We ran PET-OMat-S (machine-learned potential) on MgCo4Ga3 (R-3m) and found that its volume per atom is 12 Å³/atom.
We ran MACE-MPA-0 (machine-learned potential) on CaBi3Fe3TiO12 (R3) and found that its volume per atom is 13 Å³/atom.
When Cs2LiVI6 (P-3m1) (+2% [0001] uniaxial strain) is calculated with SevenNet-0 (machine-learned potential), the volume per atom is 42 Å³/atom.
We ran PBEsol on InGaSe2 (R-3m) and found that its volume per atom is 22 Å³/atom.
When Cd5SSeTe3 (R3m) (ordered R3m structure with 7% unlike-atom pairs) is calculated with SevenNet-l3i5 (machine-learned potential), the volume per atom is 33 Å³/atom.
We ran HSE06 on B6NP5 (Pmm2) (-1.5% biaxial strain in the (001) plane) and found that its volume per atom is 10 Å³/atom.
We ran rev-vdW-DF2 on LiYI4 (P2/m) and found that its volume per atom is 37 Å³/atom.
We ran PBEsol on MgLa2SnO6 (R-3) and found that its volume per atom is 13 Å³/atom.
We ran rev-vdW-DF2 on PbHgSe2 (Amm2) (under 4 GPa) and found that its volume per atom is 24 Å³/atom.
When HfAu2 (I4/mmm) is calculated with PET-OMAD-S (machine-learned potential), the volume per atom is 18 Å³/atom.
We ran SevenNet-l3i5 (machine-learned potential) on V3Cr2C2N3 (R3m) and found that its volume per atom is 9 Å³/atom.
When UHg2 (P6/mmm) is calculated with PET-OMat-S (machine-learned potential), the volume per atom is 23 Å³/atom. In the lab, it shows a volume of 23.00 Å³/atom (diffraction).
When MgZr3Ir2NiGa2 (Amm2) is calculated with PBEsol, the volume per atom is 17 Å³/atom.
When Mn4CoAl5 (P4/mmm) ((001)-plane biaxial strain: -0.5%) is calculated with r2SCAN, the volume per atom is 13 Å³/atom.
When Ni5Ag3 (Cmmm) is calculated with r2SCAN, the volume per atom is 13 Å³/atom.
When MgCdZnS3 (P63mc) is calculated with SCAN+rVV10, the volume per atom is 22 Å³/atom.